Calculated properties

In experiments on CuSbS2 (Pnma), the thermal conductivity is 1.5 W/(m K) (300 K). According to r2SCAN+rVV10, CuSbS2 (Pnma) has a r2SCAN-BTE κl ∥ a at room temperature of 3.61 W/(m·K), a b-axis κl at room temperature obtained by solving the BTE with the r²SCAN functional of 4.81 W/(m·K), a lattice thermal conductivity along the c axis at room temperature (BTE, r2SCAN) of 2.03 W/(m·K), a phonon mean free path at which the normalized cumulative κL reaches 0.5 (BTE with r2SCAN, T = 300 K) of 68.1 nm, a direction-averaged phonon thermal conductivity of the isotopically pure crystal at room temperature from the Boltzmann transport equation with r2SCAN of 3.50 W/(m·K) and a proportion of heat-carrying phonon scattering due to four-phonon interactions in an r2SCAN BTE calculation at room temperature of 15.0 %.

At the r2SCAN+rVV10 level, Cu6 Nb1 Ta1 Te8 (P-4m2, No. 115) shows a r2SCAN-BTE κl ∥ a at room temperature of 4.97 W/(m·K), a b-axis κl at room temperature obtained by solving the BTE with the r²SCAN functional of 4.97 W/(m·K), a lattice thermal conductivity along the c axis at room temperature (BTE, r2SCAN) of 5.02 W/(m·K), a phonon mean free path at which the normalized cumulative κL reaches 0.5 (BTE with r2SCAN, T = 300 K) of 95.9 nm, a direction-averaged phonon thermal conductivity of the isotopically pure crystal at room temperature from the Boltzmann transport equation with r2SCAN of 5.07 W/(m·K) and a proportion of heat-carrying phonon scattering due to four-phonon interactions in an r2SCAN BTE calculation at room temperature of 8.4 %.

According to r²SCAN, Ga2 Ge1 N4 Zn1 (I-42m, No. 121) has a r2SCAN-BTE κl ∥ a at room temperature of 84.69 W/(m·K), a b-axis κl at room temperature obtained by solving the BTE with the r²SCAN functional of 84.69 W/(m·K), a lattice thermal conductivity along the c axis at room temperature (BTE, r2SCAN) of 88.60 W/(m·K), a phonon mean free path at which the normalized cumulative κL reaches 0.5 (BTE with r2SCAN, T = 300 K) of 329.1 nm, a direction-averaged phonon thermal conductivity of the isotopically pure crystal at room temperature from the Boltzmann transport equation with r2SCAN of 95.33 W/(m·K) and a proportion of heat-carrying phonon scattering due to four-phonon interactions in an r2SCAN BTE calculation at room temperature of 3.3 %.

According to r2SCAN+rVV10, K2PdSe2 (Immm) has a r2SCAN-BTE κl ∥ a at room temperature of 5.12 W/(m·K), a b-axis κl at room temperature obtained by solving the BTE with the r²SCAN functional of 1.73 W/(m·K), a lattice thermal conductivity along the c axis at room temperature (BTE, r2SCAN) of 1.69 W/(m·K), a phonon mean free path at which the normalized cumulative κL reaches 0.5 (BTE with r2SCAN, T = 300 K) of 18.9 nm, a direction-averaged phonon thermal conductivity of the isotopically pure crystal at room temperature from the Boltzmann transport equation with r2SCAN of 2.89 W/(m·K) and a proportion of heat-carrying phonon scattering due to four-phonon interactions in an r2SCAN BTE calculation at room temperature of 11.3 %.

According to r2SCAN+rVV10, GaS2 (P-1) has a r2SCAN-BTE κl ∥ a at room temperature of 11.16 W/(m·K), a b-axis κl at room temperature obtained by solving the BTE with the r²SCAN functional of 1.52 W/(m·K), a lattice thermal conductivity along the c axis at room temperature (BTE, r2SCAN) of 7.33 W/(m·K), a phonon mean free path at which the normalized cumulative κL reaches 0.5 (BTE with r2SCAN, T = 300 K) of 29.7 nm, a direction-averaged phonon thermal conductivity of the isotopically pure crystal at room temperature from the Boltzmann transport equation with r2SCAN of 6.68 W/(m·K) and a proportion of heat-carrying phonon scattering due to four-phonon interactions in an r2SCAN BTE calculation at room temperature of 15.6 %.

Measurements on Al1 N1 (P63mc) find a thermal conductivity of 170 W/(m K) (packaging material) and a thermal conductivity of 180 W/(m K) (ceramic, sintered). At the r²SCAN level, Al1 N1 shows a r2SCAN-BTE κl ∥ a at room temperature of 349.59 W/(m·K), a b-axis κl at room temperature obtained by solving the BTE with the r²SCAN functional of 349.59 W/(m·K), a lattice thermal conductivity along the c axis at room temperature (BTE, r2SCAN) of 311.78 W/(m·K), a phonon mean free path at which the normalized cumulative κL reaches 0.5 (BTE with r2SCAN, T = 300 K) of 273.2 nm, a direction-averaged phonon thermal conductivity of the isotopically pure crystal at room temperature from the Boltzmann transport equation with r2SCAN of 337.31 W/(m·K) and a proportion of heat-carrying phonon scattering due to four-phonon interactions in an r2SCAN BTE calculation at room temperature of 2.1 %.

At the r2SCAN+rVV10 level, Sc1 Se3 Y1 (Cmcm, No. 63) shows a r2SCAN-BTE κl ∥ a at room temperature of 3.54 W/(m·K), a b-axis κl at room temperature obtained by solving the BTE with the r²SCAN functional of 1.85 W/(m·K), a lattice thermal conductivity along the c axis at room temperature (BTE, r2SCAN) of 1.90 W/(m·K), a phonon mean free path at which the normalized cumulative κL reaches 0.5 (BTE with r2SCAN, T = 300 K) of 6.5 nm, a direction-averaged phonon thermal conductivity of the isotopically pure crystal at room temperature from the Boltzmann transport equation with r2SCAN of 2.47 W/(m·K) and a proportion of heat-carrying phonon scattering due to four-phonon interactions in an r2SCAN BTE calculation at room temperature of 13.5 %.

At the r²SCAN level, Ca6 Hf1 O8 (Fm-3m, No. 225) shows a r2SCAN-BTE κl ∥ a at room temperature of 7.53 W/(m·K), a b-axis κl at room temperature obtained by solving the BTE with the r²SCAN functional of 7.53 W/(m·K), a lattice thermal conductivity along the c axis at room temperature (BTE, r2SCAN) of 7.53 W/(m·K), a phonon mean free path at which the normalized cumulative κL reaches 0.5 (BTE with r2SCAN, T = 300 K) of 52.4 nm, a direction-averaged phonon thermal conductivity of the isotopically pure crystal at room temperature from the Boltzmann transport equation with r2SCAN of 7.60 W/(m·K) and a proportion of heat-carrying phonon scattering due to four-phonon interactions in an r2SCAN BTE calculation at room temperature of 4.1 %.

At the r²SCAN level, Eu1 Gd3 S4 (Pmmm, No. 47) (remark: without scattering by electrons or spins; metallic, and in good metals electrons carry most of the heat; the lattice part leaves out scattering by electrons, so may be too high) shows a r2SCAN-BTE κl ∥ a at room temperature of 60.26 W/(m·K), a b-axis κl at room temperature obtained by solving the BTE with the r²SCAN functional of 58.51 W/(m·K), a lattice thermal conductivity along the c axis at room temperature (BTE, r2SCAN) of 53.68 W/(m·K), a direction-averaged phonon thermal conductivity of the isotopically pure crystal at room temperature from the Boltzmann transport equation with r2SCAN of 63.00 W/(m·K) and a largest eigenvalue of κ_lat (r2SCAN, phonon BTE, T = 300 K) of 60.26 W/(m·K).

When CaSnO3 (Pnma) is measured, the thermal conductivity is 0.0302 W/(cm K), or 3.02 W/(m K) (ceramic, 317.9 K, sample density 5.08 g/cm3, water absorption 0.57%, longitudinal heat flow) and the thermal conductivity is 0.03 W/(cm K) (ceramic, 337.4 K, sample density 5.08 g/cm3, water absorption 0.57%, longitudinal heat flow). At the r2SCAN+rVV10 level, ilmenite-type CaSnO3 shows a r2SCAN-BTE κl ∥ a at room temperature of 14.61 W/(m·K), a b-axis κl at room temperature obtained by solving the BTE with the r²SCAN functional of 14.61 W/(m·K), a lattice thermal conductivity along the c axis at room temperature (BTE, r2SCAN) of 10.15 W/(m·K), a phonon mean free path at which the normalized cumulative κL reaches 0.5 (BTE with r2SCAN, T = 300 K) of 79.7 nm, a direction-averaged phonon thermal conductivity of the isotopically pure crystal at room temperature from the Boltzmann transport equation with r2SCAN of 13.33 W/(m·K) and a proportion of heat-carrying phonon scattering due to four-phonon interactions in an r2SCAN BTE calculation at room temperature of 3.2 %.

At the r²SCAN level, NaPt2Se3 (P63mc) shows a r2SCAN-BTE κl ∥ a at room temperature of 3.80 W/(m·K), a b-axis κl at room temperature obtained by solving the BTE with the r²SCAN functional of 3.80 W/(m·K), a lattice thermal conductivity along the c axis at room temperature (BTE, r2SCAN) of 0.45 W/(m·K), a phonon mean free path at which the normalized cumulative κL reaches 0.5 (BTE with r2SCAN, T = 300 K) of 37.0 nm, a direction-averaged phonon thermal conductivity of the isotopically pure crystal at room temperature from the Boltzmann transport equation with r2SCAN of 2.73 W/(m·K) and a proportion of heat-carrying phonon scattering due to four-phonon interactions in an r2SCAN BTE calculation at room temperature of 9.0 %.

According to r2SCAN+rVV10, Be1 Hg3 Te4 (P-43m, No. 215) has a r2SCAN-BTE κl ∥ a at room temperature of 0.77 W/(m·K), a b-axis κl at room temperature obtained by solving the BTE with the r²SCAN functional of 0.77 W/(m·K), a lattice thermal conductivity along the c axis at room temperature (BTE, r2SCAN) of 0.77 W/(m·K), a phonon mean free path at which the normalized cumulative κL reaches 0.5 (BTE with r2SCAN, T = 300 K) of 31.4 nm, a direction-averaged phonon thermal conductivity of the isotopically pure crystal at room temperature from the Boltzmann transport equation with r2SCAN of 0.77 W/(m·K) and a proportion of heat-carrying phonon scattering due to four-phonon interactions in an r2SCAN BTE calculation at room temperature of 32.4 %.

At the r²SCAN level, Al1 As1 Si1 (R3m, No. 160) shows a r2SCAN-BTE κl ∥ a at room temperature of 69.49 W/(m·K), a b-axis κl at room temperature obtained by solving the BTE with the r²SCAN functional of 69.49 W/(m·K), a lattice thermal conductivity along the c axis at room temperature (BTE, r2SCAN) of 42.70 W/(m·K), a phonon mean free path at which the normalized cumulative κL reaches 0.5 (BTE with r2SCAN, T = 300 K) of 321.4 nm, a direction-averaged phonon thermal conductivity of the isotopically pure crystal at room temperature from the Boltzmann transport equation with r2SCAN of 61.14 W/(m·K) and a proportion of heat-carrying phonon scattering due to four-phonon interactions in an r2SCAN BTE calculation at room temperature of 10.2 %.

According to r2SCAN+rVV10, Mg1 S1 Se1 Zn1 (P3m1, No. 156) has a r2SCAN-BTE κl ∥ a at room temperature of 18.90 W/(m·K), a b-axis κl at room temperature obtained by solving the BTE with the r²SCAN functional of 18.90 W/(m·K), a lattice thermal conductivity along the c axis at room temperature (BTE, r2SCAN) of 13.65 W/(m·K), a phonon mean free path at which the normalized cumulative κL reaches 0.5 (BTE with r2SCAN, T = 300 K) of 100.8 nm, a direction-averaged phonon thermal conductivity of the isotopically pure crystal at room temperature from the Boltzmann transport equation with r2SCAN of 18.01 W/(m·K) and a proportion of heat-carrying phonon scattering due to four-phonon interactions in an r2SCAN BTE calculation at room temperature of 14.3 %.

According to r²SCAN, Cu2 Sc1 Te4 Y1 (P2/m, No. 10) has a r2SCAN-BTE κl ∥ a at room temperature of 1.37 W/(m·K), a b-axis κl at room temperature obtained by solving the BTE with the r²SCAN functional of 2.32 W/(m·K), a lattice thermal conductivity along the c axis at room temperature (BTE, r2SCAN) of 1.58 W/(m·K), a phonon mean free path at which the normalized cumulative κL reaches 0.5 (BTE with r2SCAN, T = 300 K) of 33.0 nm, a direction-averaged phonon thermal conductivity of the isotopically pure crystal at room temperature from the Boltzmann transport equation with r2SCAN of 1.77 W/(m·K) and a proportion of heat-carrying phonon scattering due to four-phonon interactions in an r2SCAN BTE calculation at room temperature of 16.9 %.

According to r²SCAN, In3 La1 N4 (Cm, No. 8) has a r2SCAN-BTE κl ∥ a at room temperature of 19.07 W/(m·K), a b-axis κl at room temperature obtained by solving the BTE with the r²SCAN functional of 23.65 W/(m·K), a lattice thermal conductivity along the c axis at room temperature (BTE, r2SCAN) of 14.70 W/(m·K), a phonon mean free path at which the normalized cumulative κL reaches 0.5 (BTE with r2SCAN, T = 300 K) of 45.9 nm, a direction-averaged phonon thermal conductivity of the isotopically pure crystal at room temperature from the Boltzmann transport equation with r2SCAN of 19.08 W/(m·K) and a proportion of heat-carrying phonon scattering due to four-phonon interactions in an r2SCAN BTE calculation at room temperature of 5.0 %.